We ran DFT-PBEsol on AsCdSbSr2 in Cmc2_1, no. 36 and found that its volume is 30 Å³/atom.
When Al3P3S3Tl2 in Pmm2, no. 25 is calculated with N12, the volume is 23 Å³/atom.
When NpCuPO in P4/nmm is calculated with DFT-PBEsol, the volume is 14 Å³/atom. In the lab, it shows a volume of 14.57 Å³/atom (100 K, diffraction).
We ran DFT-r2SCAN on AgH2OCl in Pmma and found that its volume is 14 Å³/atom.